{"formula": "orthorhombic CaCl2", "sg": "Pnnm, orthorhombic", "observed": "static permittivity = 10.5 (deformed rutile)", "xc": "PBE", "static k value": 7.2}
{"formula": "ordered Ge0.5Si2.5N4", "sg": "Pm, monoclinic", "case": "biaxially strained by -0.75% in the (001) plane", "xc": "GFN1-xTB (tight binding)", "cell volume per atom [A^3/atom]": 11.5}
{"formula": "Cd4SeTe3", "sg": "P3m1", "case": "+2% biaxial strain in the (0001) plane", "xc": "bond-order (force field)", "lowest zone-center optical phonon frequency (negative if imaginary) [cm-1]": 34.36}
{"formula": "ScAlIn2O6", "sg": "R3, rhombohedral", "case": "under biaxial strain of +2.4% in the (10-10) plane, other dimensions fixed", "xc": "B3LYP", "calculated minimum direct band gap [eV]": 4.266}
{"formula": "ZrTaTi2Si4", "sg": "Cmmm, orthorhombic", "case": "biaxially strained by -2.25% in the (001) plane", "xc": "PBEsol", "density of states N(E) averaged over approximately EF ± 0.2 eV [states/eV per atom]": 0.540, "strain energy [meV per atom]": 5.555, "average in-plane stress (tensile positive) [GPa]": -2.841}
{"formula": "AgZnCoF6", "sg": "P-31c, trigonal", "xc": "r²SCAN", "largest single-site spin moment (m_max) [μB]": 2.980}
{"formula": "TiNbC2", "sg": "R-3m, rhombohedral", "xc": "r²SCAN", "density of states N(E) averaged over approximately EF ± 0.4 eV [states/eV per atom]": 0.304}
{"formula": "CsW2O6", "sg": "Fd-3m, cubic", "case": "biaxially strained by +3% in the (001) plane", "xc": "PBEsol", "remark": "doubtful: the average over energy may be far from the value at the Fermi level itself, and can even change the other way", "density of states N(E) averaged over approximately EF ± 0.4 eV [states/eV per atom]": 0.504}
{"formula": "Cu2NiTi3S8", "sg": "R-3m, rhombohedral", "case": "biaxially strained by -0.8% in the (0001) plane", "xc": "PBE", "(0001) out-of-plane strain [%]": 0.663}
{"formula": "Cu2SSe", "sg": "R-3m", "xc": "PBEsol", "E_form [eV/atom]": -0.12}
{"formula": "rhombohedral Bi2Se3", "sg": "R-3m, rhombohedral", "observed": "band gap = 0.35 eV (rhombohedral alpha)", "xc": "PBE+D4", "calculated minimum direct band gap [eV]": 0.148}
{"formula": "B2NP", "sg": "P-6m2, hexagonal", "xc": "GFN1-xTB (tight binding)", "remark": "doubtful: it relaxed to a cell whose proportions differ from the given one's by over 8%", "K0 [GPa]": 108}